Simulation summary

* NbS2 (space group P-3m1), +1% biaxial strain in the (0001) plane: PBE+D3(BJ) unit cell dimension a 3.350 angstrom, unit cell dimension c 5.700 angstrom, mass density 4.707 g/cc, ⟨d_NN⟩ 2.473 angstrom, shortest bond length from Nb to its first coordination sphere 2.473 angstrom, longest Nb–neighbour distance in the first coordination sphere 2.473 angstrom; vs lab value: NbS2 (P-3m1): a = 3.42, c = 5.938 Å (film, 293 K, synchrotron powder XRD); unstrained NbS2 (rhombohedral, R3m): density = 4.4 g/cm³ (298 K)
* Pb2ZrGeN4 (space group Cm), pressure: 10 GPa: DFT (PBEsol) average volume per atom 14.7 Å3/atom
* Ru3HgC (space group Pm-3m), uniaxial strain ∥ [110]: -3%: DFT (PBEsol) (remark: doubtful) maximum spin magnetic moment on a single atom 0.001 μ_B, spin polarization near the Fermi level -4.96 %
* cubic spinel CuCr2O4: revTPSS (remark: doubtful) N(E) within ~0.4 eV of E_F 0.483 states/eV per atom, spin polarization near the Fermi level 99.25 %
* CrWN2 (space group P-62m): rSCAN magnetization M 0.47 μB per atom
* rock-salt SrO, pressure: 2 GPa: DFT (r2SCAN) computed direct band gap 3.823 eV; vs lab value: SrO (NaCl structure, Fm-3m) at ambient pressure: smallest direct gap = 5.79 eV (2 K, at X)
* YCd3 (space group Fm-3m): PW91 (remark: without LO-TO splitting) maximum zone-center phonon frequency (no LO-TO splitting) 148 cm-1
* Ge3Si3N8 (space group Imm2), biaxial ε_∥ = -0.75%, (001) plane: DFT (PBEsol) computed direct band gap 2.103 eV
* Sn2Ge3Se5 (space group C2/m), biaxial ε_∥ = -2%, (001) plane: PET-OMAD-S (machine-learned potential) strain-induced change in total energy 5.529 meV/atom, mean in-plane stress (negative in compression) -1.861 GPa
* Si2As3PO14 (space group P1): DFT (PBEsol) electron effective mass m* 0.50 m_e
* InAl4As4Sb (space group Imm2), uniaxial strain ∥ [100]: -1.2%: MACE-MPA-0 (machine-learned potential) average volume per atom 25.6 Å3/atom
* Bi2O2Te (space group I4/mmm): r²SCAN+D4 average volume per atom 20.1 Å3/atom
* KScNb2O6 (space group Amm2): SevenNet-0 (machine-learned potential) (remark: without LO-TO splitting) maximum zone-center phonon frequency (no LO-TO splitting) 651 cm-1
* BaCaTi2O6 (space group P4mm), uniaxial strain ∥ [110]: -1%: DFT (PBE) computed direct band gap 2.326 eV
* W4S5Se3 (space group Pm), Pm-ordered, unlike-pair fraction 35%: MACE-MPA-0+D3(BJ) (machine-learned potential) total energy with respect to the Pm configuration with 45% unlike-atom pairs 0.319 meV/atom
* CaSrTi2O6 (space group P4/mmm): PBE0 computed E_gap 3.97 eV